Computed values

With r2SCAN, we obtain for a (001)-oriented monoclinic As₂BaP surface (C2/m) an ionization potential of 2.01 eV. With r2SCAN, we obtain for MgPuO4 (Cmmm) a shear modulus μ of 64 GPa and a Young modulus of 166 GPa. Calculations on rhombohedral Gd₂Ni₇ (R-3m) with r2SCAN yield a mean atomic volume of 13.9 Å³ per atom. Experiment gives it a volume of 14.26 Å³/atom (diffraction). With r2SCAN+rVV10, we obtain for BiAl(BO3)2 (R-3) a shear modulus μ of 82 GPa and a Young modulus of 213 GPa. With r2SCAN, we obtain for Hf3OsCu2 (P4/mmm) a ΔE vs. competing phases of 49 meV per atom and a density of states at the Fermi energy of 0.60 per eV per atom. With r2SCAN, we obtain for the (0001) surface of NdZnGa (P63mc) a surface energy σ of 1.28 J/m². Calculations on a (210)-oriented orthorhombic MoNiP surface (Pnma) (non-spin-polarized) with r2SCAN yield a surface energy σ of 1.55 J/m². With RPBE, we obtain for a (100)-oriented orthorhombic AlTaZn surface (Amm2) a non-dissociative CO₂ adsorption energy with the RPBE functional of -1.18 eV. With r2SCAN+rVV10, we obtain for a (012)-oriented orthorhombic CuPrSe₃Sr surface (Pnma) a surface energy σ of 0.73 J/m². Calculations on A15 IrNb₃ with r2SCAN yield a shear modulus μ of 111 GPa and a Young modulus of 288 GPa. With r2SCAN, we obtain for the (110) surface of Sr2Ni9Zn (Cmmm) a surface energy σ of 1.45 J/m². Calculations on PbFCl-type calcium bromide fluoride with r2SCAN yield a K0 of 24 GPa. Calculations on triclinic Ca₇F₄₈MgNb₈ (P-1) with r2SCAN yield a calculated VBM–CBM gap of 0.73 eV. Calculations on arsenic at the silicon position in orthorhombic inverse perovskite OSiSr₃ with a hydrogen-like model (on r2SCAN+rVV10's band mass) (remark: a hydrogen-like estimate) yield a donor level below the CBM (HSE06) of 0.00 eV and a HSE06 energy separation between the deepest defect level and the nearest band edge of 0.00 eV. Calculations on tetragonal Cd₄Ga₂HgSe₈ (I-4m2) with DD-RSH-CAM with spin-orbit coupling yield a calculated difference between the lowest direct and fundamental band gaps (E_dir − Eg) in DD-RSH-CAM of 0.00 eV. With r2SCAN, we obtain for interstitial O in Zr4N3 (C2/m) an Eb of one added O atom of 5.18 eV, a volume change on inserting one O atom of -0.6 Å³ and a change in total magnetization of the cell upon insertion of one O atom of 0.00 Bohr magnetons.